Calculated properties

We ran GW (G0W0 from PBE) on ordered Si0.5Sn0.5 [P3m1] and found that its computed VBM–CBM gap is 0.81 eV.
We ran PET-OMAD-S (machine-learned potential) on Ag3RbCl4 [Pm-3m] and found that its bulk modulus is 35 GPa.
We ran r²SCAN on L12 In3Sc and found that its density of states within about 0.2 eV of the Fermi energy is 0.465 states/eV per atom, its unscreened plasma energy averaged over polarisation directions is 6.256 eV and its ρ × λ (directional average) is 10.69 10⁻¹⁶ Ω m².
We ran r²SCAN on B2 MgY and found that its density of states within about 0.2 eV of the Fermi energy is 1.120 states/eV per atom, its Fermi velocity averaged over the Fermi surface is 3.435 10⁵ m/s, its Hill shear modulus is 27.16 GPa, its isotropic Young's modulus in the Voigt–Reuss–Hill (VRH) scheme is 67.53 GPa, its elastic constant C11 is 60.46 GPa and its elastic constant C12 is 35.52 GPa. In the lab, it shows a shear modulus of 26.8 GPa (Voigt average from measured stiffnesses), a C11 of 53.3 GPa and a C12 of 36.4 GPa.
We ran PET-OMAD-S (machine-learned potential) on ZnCdBeTe3 [P3m1] (remark: without LO-TO splitting) and found that its highest optical phonon frequency at Γ is 467 cm-1.
When zinc-blende aluminum phosphide is calculated with GGA-PBEsol, the Hill shear modulus is 46.04 GPa, the isotropic Young's modulus in the Voigt–Reuss–Hill (VRH) scheme is 117.4 GPa, the elastic constant C11 is 128.4 GPa, the elastic constant C12 is 66.18 GPa, the elastic constant C44 is 59.86 GPa and the maximum phonon frequency at Γ (simulation cell) is 435.0 cm-1.
We ran RPBE on CsCl-type MgPd [Pm-3m] (+1% biaxial strain in the (001) plane) and found that its average volume per atom is 16.5 Å3/atom. In experiments on unstrained MgPd (Pm-3m), the volume is 15.19 Å³/atom (diffraction).
When titanium orthosilicate [F-43m] is calculated with GGA-PBEsol, the min. optical phonon freq. at Γ (imag. as negative) is 17.80 cm-1, the mean high-frequency relative permittivity is 2.597, the long-wavelength refractive index n_∞ averaged over polarisation directions is 1.612 and the optical birefringence (extraordinary minus ordinary) is 0.000.
We ran rigid-ion Morse (force field) on Cu2O [Pn-3m] (-1% biaxial strain in the (001) plane) and found that its average volume per atom is 13.0 Å3/atom. Experiment gives unstrained Cu2O (Pn-3m) a volume of 12.97 Å³/atom (diffraction).
When AlBaGe [I41md] is calculated with GGA-PBEsol, the volumetric mass density is 4.847 g cm⁻³, the mean NN distance is 2.832 Å, the unit-cell parameter a is 4.614 Å, the lattice parameter c is 15.25 Å and the average Ba-site bond length (12 nearest neighbors) is 3.479 Å.
We ran DFT-LDA on ScCaGeH [P3m1] (on the lattice of CaGaGeH) and found that its computed VBM–CBM gap is 0.47 eV.
When hexagonal lanthanum oxide [P-3m1] (at 2 GPa) is calculated with vdW-DF-cx, the computed VBM–CBM gap is 3.81 eV. Experiment gives La2O3 (P-3m1) at ambient pressure a band gap of 6.0 eV (approximate).